Simulation summary

| formula | space group | system | theory | remark | net magnetic moment [μB/atom] | measured |
|---|---|---|---|---|---|---|
| NiCrSb2 | P63/mmc | - | BEEF-vdW | not the ground state | 0.92 | - |
| Cs2KMoBr6 (cesium potassium molybdenum bromide) | Fm-3m | - | r2SCAN+rVV10 | - | 0.30 | - |
| ZrTaTi2V2Ru2 | P-4m2 | - | optB88-vdW | - | 0.00 | - |
| CrNi2Al | Fm-3m | - | MGGAC | - | 1.18 | - |
| MnBiO3 (manganese bismuth oxide) | Pm-3m | - | SCAN+rVV10 | - | 0.76 | MnBiO3 (monoclinic distorted perovskite, C2/c): saturation moment per atom 0.784 μB (magnetization) |
| MnB4 (manganese boride) | Immm | (100) plane strained biaxially by -1.2% | PBEsol | - | 0.11 | - |
| Ca2MnMoO6 (calcium manganese molybdenum oxide) | I4/m | - | PBEsol | doubtful | 0.17 | - |
| Tl2FeF5 (thallium iron fluoride) | P4/mmm | - | mBEEF | - | 0.00 | - |